First-principles data

RbY4Se4 [I4/mmm] was studied in r²SCAN, where its largest local moment equals 0.05 μB, its volume magnetization μ_0M equals 0.03 T and its modulus of the electron spin polarization P(E_F) equals 15 %. Within r2SCAN+rVV10, Fe₂AsSe₃ [C2/m, no. 12] is found to have a largest local moment of 1.09 μB, a volume magnetization μ_0M of 0.00 T, a modulus of the electron spin polarization P(E_F) of 0.0 % and an energy of the lowest non-ferromagnetic order relative to the ferromagnetic state of -8 meV per magnetic atom. SrReO₃ [Pnma, no. 62] was studied in r²SCAN, where its largest local moment equals 1.48 μB and its volume magnetization μ_0M equals 0.55 T. Within r2SCAN+rVV10, Re₂I₃Cl₅ [P2/c, no. 13] is found to have a largest local moment of 1.27 μB and a volume magnetization μ_0M of 0.00 T. FeRuO₄ [P2₁/c, no. 14] was studied in HSE06, where its largest local moment equals 3.95 μB and its volume magnetization μ_0M equals 0.00 T. Np₂Zr₃Si₄ [P2₁/c, no. 14] was studied in r²SCAN, where its largest local moment equals 3.63 μB, its volume magnetization μ_0M equals 0.00 T, its modulus of the electron spin polarization P(E_F) equals 0.0 % and its energy of the lowest non-ferromagnetic order relative to the ferromagnetic state equals -5 meV per magnetic atom. Co₉In₂Ga₈ [I4/mmm, no. 139] was studied in r²SCAN, where its largest local moment equals 0.77 μB, its volume magnetization μ_0M equals 0.02 T and its modulus of the electron spin polarization P(E_F) equals 1 %. Cs2ReCl2F4 [C2/m] was studied in r2SCAN+rVV10, where its largest local moment equals 1.43 μB, its volume magnetization μ_0M equals 0.00 T and its energy of the lowest non-ferromagnetic order relative to the ferromagnetic state equals -1 meV per magnetic atom. Within r²SCAN, RhF₆ [R-3, no. 148] is found to have a largest local moment of 1.32 μB, a volume magnetization μ_0M of 0.00 T and an energy of the lowest non-ferromagnetic order relative to the ferromagnetic state of -7 meV per magnetic atom. Within r²SCAN, LiMn₆In₂Ga₂Sn₂ [Amm2, no. 38] is found to have a largest local moment of 3.55 μB, a volume magnetization μ_0M of 0.00 T, a modulus of the electron spin polarization P(E_F) of 0.0 % and an energy of the lowest non-ferromagnetic order relative to the ferromagnetic state of -63 meV per magnetic atom. AcFe2P2 [I4/mmm] was studied in r²SCAN, where its largest local moment equals 2.41 μB, its volume magnetization μ_0M equals 0.00 T, its modulus of the electron spin polarization P(E_F) equals 0.0 % and its energy of the lowest non-ferromagnetic order relative to the ferromagnetic state equals -153 meV per magnetic atom. Mn₄Al [P2₁/m, no. 11] was studied in r²SCAN, where its largest local moment equals 3.72 μB, its volume magnetization μ_0M equals 0.00 T, its modulus of the electron spin polarization P(E_F) equals 0.0 % and its energy of the lowest non-ferromagnetic order relative to the ferromagnetic state equals -108 meV per magnetic atom. LiFeO₂ [P4/mmm, no. 123] was studied in r2SCAN+U, where its largest local moment equals 3.85 μB, its volume magnetization μ_0M equals 0.00 T and its energy of the lowest non-ferromagnetic order relative to the ferromagnetic state equals -252 meV per magnetic atom. As measured, LiFeO2 (tetragonal, I41/amd) has an ordered moment of 4.5 μB (for Fe, 77 K). Within r2SCAN+rVV10, MgMnCl₄ [P2/m, no. 10] is found to have a largest local moment of 4.43 μB, a volume magnetization μ_0M of 0.00 T and an energy of the lowest non-ferromagnetic order relative to the ferromagnetic state of -3 meV per magnetic atom. Within r²SCAN, EuMo2Al4 [I4/mmm] is found to have a largest local moment of 6.66 μB, a volume magnetization μ_0M of 0.62 T, a modulus of the electron spin polarization P(E_F) of 29 % and an energy of the lowest non-ferromagnetic order relative to the ferromagnetic state of 22 meV per magnetic atom. Fe₂Cr₂O₉ [R-3, no. 148] was studied in r2SCAN+U, where its largest local moment equals 3.67 μB, its volume magnetization μ_0M equals 0.00 T and its energy of the lowest non-ferromagnetic order relative to the ferromagnetic state equals -152.4 meV per magnetic atom. Cs3Mo2Cl9 [R3m] was studied in r2SCAN+U, where its largest local moment equals 2.09 μB and its volume magnetization μ_0M equals 0.16 T. Within HSE06, Ba₃MnFe₂O₉ [P6₃mc, no. 186] is found to have a largest local moment of 3.90 μB and a volume magnetization μ_0M of 0.31 T. Within r2SCAN+U+rVV10, TiMoBr₂Cl₄ [C2/m, no. 12] is found to have a largest local moment of 2.15 μB, a volume magnetization μ_0M of 0.00 T and an energy of the lowest non-ferromagnetic order relative to the ferromagnetic state of -13 meV per magnetic atom. CoFeO₃(OH) [C2/m, no. 12] was studied in r2SCAN+rVV10, where its largest local moment equals 3.09 μB, its volume magnetization μ_0M equals 0.83 T, its modulus of the electron spin polarization P(E_F) equals 11 % and its energy of the lowest non-ferromagnetic order relative to the ferromagnetic state equals 16.2 meV per magnetic atom. Within r2SCAN+U+rVV10, Cs₃Co₂Cl₉ [P-3m1, no. 164] is found to have a largest local moment of 2.31 μB, a volume magnetization μ_0M of 0.13 T, a modulus of the electron spin polarization P(E_F) of 100 % and an energy of the lowest non-ferromagnetic order relative to the ferromagnetic state of 6 meV per magnetic atom. Within r2SCAN+rVV10, K₃Cu₃AlF₁₂ [R-3m, no. 166] (remark: the magnetic order is undecided) is found to have a largest local moment of 0.66 μB, a volume magnetization μ_0M of 0.03 T and an energy of the lowest non-ferromagnetic order relative to the ferromagnetic state of 0.0 meV per magnetic atom. Cs₃CuBr₂F₃ [C2/m, no. 12] was studied in r²SCAN, where its largest local moment equals 0.69 μB, its volume magnetization μ_0M equals 0.00 T and its energy of the lowest non-ferromagnetic order relative to the ferromagnetic state equals -52 meV per magnetic atom. Within r2SCAN+U, CsCoO2 [C2] is found to have a largest local moment of 2.70 μB, a volume magnetization μ_0M of 0.00 T and an energy of the lowest non-ferromagnetic order relative to the ferromagnetic state of -263 meV per magnetic atom. In the lab, CsCoO2 (Cmce) shows an ordered moment of 2.628 μB (for Co, 300 K, neutron powder diffraction). NaCrTcO₄ [P1, no. 1] was studied in r2SCAN+U, where its largest local moment equals 2.38 μB, its volume magnetization μ_0M equals 0.00 T and its energy of the lowest non-ferromagnetic order relative to the ferromagnetic state equals -119 meV per magnetic atom. Within r²SCAN, NaRa2OsO6 [P-3m1] (remark: the magnetic order is undecided) is found to have a largest local moment of 0.46 μB, a volume magnetization μ_0M of 0.08 T and a modulus of the electron spin polarization P(E_F) of 100 %. hexagonal MnNiGa [P6₃/mmc, no. 194] was studied in r²SCAN, where its largest local moment equals 3.76 μB, its volume magnetization μ_0M equals 1.19 T, its modulus of the electron spin polarization P(E_F) equals 3 % and its energy of the lowest non-ferromagnetic order relative to the ferromagnetic state equals 32 meV per magnetic atom. PbNiO₃ [R-3, no. 148] was studied in r2SCAN+U, where its largest local moment equals 1.70 μB, its volume magnetization μ_0M equals 0.00 T and its energy of the lowest non-ferromagnetic order relative to the ferromagnetic state equals -4 meV per magnetic atom. Ba2MnTcO6 [P63mc] was studied in r²SCAN, where its largest local moment equals 2.32 μB and its volume magnetization μ_0M equals 0.00 T. MnB₂O₄ [C222₁, no. 20] was studied in r2SCAN+U, where its largest local moment equals 4.14 μB and its volume magnetization μ_0M equals 0.00 T. Within r²SCAN, K₂NiFeO₄ [I-4, no. 82] is found to have a largest local moment of 3.40 μB, a volume magnetization μ_0M of 0.19 T and an energy of the lowest non-ferromagnetic order relative to the ferromagnetic state of -415.3 meV per magnetic atom. Gd₂AlGe₂ [P4/mbm, no. 127] was studied in r²SCAN, where its largest local moment equals 7.13 μB, its volume magnetization μ_0M equals 0.00 T, its modulus of the electron spin polarization P(E_F) equals 0.0 % and its energy of the lowest non-ferromagnetic order relative to the ferromagnetic state equals -36 meV per magnetic atom.